Within r²SCAN+D3(BJ), monoclinic ZrSn2S2Se4 in C2/m is found to have a cell volume per atom of 25 Å^3/atom. Within r²SCAN+SOC, hexagonal La2Ni2GeAs in P-6m2 is found to have an electronic density of states near the Fermi level (within about 0.4 eV) of 0.657 states/eV per atom. Within PBEsol, the orthorhombic PdNi2B (001) surface in Cmcm (10.0 Å thick film) is found to have a surface energy per unit area of 2.4 J/m2. Within rev-vdW-DF2, trigonal ordered PdSe0.25S1.75 in P3m1 is found to have an electronic density of states near the Fermi level (within about 0.4 eV) of 0.337 states/eV per atom. Within HISS, a two-dimensional (2D) nanosheet of monoclinic Hf2TiSnS8 in C2/m (1-layer-thick film) is found to have a calculated band-gap energy of 1.8 eV. Within PBEsol, tetragonal LaAu2Ag2 in I4/mmm is found to have a bulk modulus of 100 GPa. the ullmannite-type IrSbS (001) surface (15.1 Å thick film) was studied in PBEsol, where its calculated band-gap energy equals 0.4 eV. Ca5MgS6 in C2/m was studied in r²SCAN, where its ΔE_f equals -2.3 eV per atom. Within LDA, monoclinic Ca5Pd2 in C2/c is found to have an electronic density of states near the Fermi level (within about 0.4 eV) of 0.601 states/eV per atom. Within PBEsol, Si(C) in monoclinic HfNb3CN2 in C2 (1 out of 5) is found to have an electronic density of states near the Fermi level (within about 0.4 eV) of 0.420 states/eV per atom. Within HSE03, the rhombohedral Mg2HgZn2Se5 (11-20) surface in R3m (6.2 Å thick film) is found to have an IP of 6.1 eV. Within HSE06, Cd(Ga) in monoclinic Sr3Ga2As4 in C2/m (1 out of 6) is found to have an electronic density of states near the Fermi level (within about 0.4 eV) of 0.179 states/eV per atom. the hexagonal Li2Ba2SbBi (11-20) surface in P-6m2 (9.8 Å thick film) was studied in LDA, where its calculated band-gap energy equals 0.6 eV. Within HSE06, Sb(Ge) (next to 3 Ge and 1 Si) in monoclinic ordered Ge0.25Si0.75 in Pm (1 out of 8) (remark: doubtful: it includes the strain energy of another functional's geometry) is found to have a substitution energy E_sub of 1.1 eV. tetragonal Sc2PdCu in P4/mmm was studied in r²SCAN, where its lattice constant a equals 3.264 Å and its c equals 6.542 Å. Within SOGGA, CGeSi3 in Imm2 is found to have a cell volume per atom of 16 Å^3/atom. Within PBEsol+DMFT, Cd(Mn) in hexagonal Nb3MnS6 in P6_322 (1 out of 4) is found to have a largest screened d-shell local moment in the paramagnetic phase of 4.254 μB and a largest instantaneous d-shell magnetic moment of 4.323 μB. FeNi2 in Cmcm was studied in r²SCAN, where its electronic density of states near the Fermi level (within about 0.2 eV) equals 0.646 states/eV per atom, its spin polarization ratio near the Fermi energy equals -56.94 % and its max. atomic spin moment m_s equals 3.104 μB. Bi(Mn) in monoclinic Rb2MnF4 in C2/m (1 out of 4) was studied in PBEsol+U, where its net spin magnetisation per cell equals 4 μB and its max. atomic spin moment m_s equals 4.636 μB. Within PBEsol, cubic Rb2ReI6 in Fm-3m (remark: not the ground state) is found to have an effective mass of electrons of 0.71 m_0. Within HSE06, Ge(Bi)[0] in monoclinic La6GeBi2Te3 in C2/m (pure-element reservoirs, 36-atom supercell) (remark: doubtful: it includes the strain energy of another functional's geometry) is found to have a ΔE_f of 0.4 eV. A (100)-cut slab of ZrAgAl (ca. 11 Å thick) was studied in PBEsol, where its electronic density of states near the Fermi level (within about 0.2 eV) equals 0.772 states/eV per atom. A (100)-cut slab of Rb3NiO2 (thickness ~9 Å, Cs replacing the outermost Rb atoms) was studied in MS-B86bl, where its E_vac − E_CBM equals 1.0 eV. Ir substituting for Co (3-fold site) in Rb5Co2O4 in P-1 (1 in 8) was studied in HSE06 (remark: doubtful: it includes the strain energy of another functional's geometry), where its substitution energy E_sub equals 2.4 eV. monoclinic MnAu8Cu2 in C2/m was studied in PBEsol, where its lattice constant a equals 14.17 Å, its lattice parameter b equals 4.037 Å, its c equals 6.383 Å, its calculated density equals 16.80 g/cm^3, its nearest-neighbor distance averaged over all atoms equals 2.713 Å and its lattice angle β of the conventional cell equals 107.8 deg. A neutral Cu vacancy in Rh4CuZn3 in I4/mmm (32-atom cell) was studied in r²SCAN, where its electronic density of states near the Fermi level (within about 0.4 eV) equals 1.066 states/eV per atom. Within PBEsol, hexagonal Hf4C3Ge in P6_3/mmc is found to have an electronic density of states near the Fermi level (within about 0.4 eV) of 0.207 states/eV per atom. The (100) surface of NbMoN in P4/nmm (10.8 Å film) was studied in PBEsol, where its electron work function equals 3.9 eV. Within r²SCAN, Cd substituting for Mg in half-Heusler MgNiSb in F-43m (6.25% Cd) is found to have an electronic density of states near the Fermi level (within about 0.4 eV) of 0.472 states/eV per atom. Within r²SCAN+rVV10, monoclinic FeOs2RuAl8 in Pm is found to have a magnetic moment of 0.1 μ_B/atom. In experiments on undoped LaNbO4 (monoclinic fergusonite, C2/c), the band gap is 4.35 eV (powder, UV-vis diffuse reflectance). Within vdW-DF2, Fe(Nb) in fergusonite LaNbO4 in C2/c (1 out of 4) is found to have a calculated maximum gap around the Fermi energy of 0.813 eV and a calculated E_gap (HOMO-LUMO) of 0.689 eV. Within optPBE-vdW, La(Np) in cubic NpAl3 in Pm-3m (1 out of 8) (remark: doubtful: the moment doesn't fit the electron count, so bands are partly filled on this k-mesh) is found to have a net spin magnetisation per cell of 4.3 μB and a max. atomic spin moment m_s of 3.828 μB.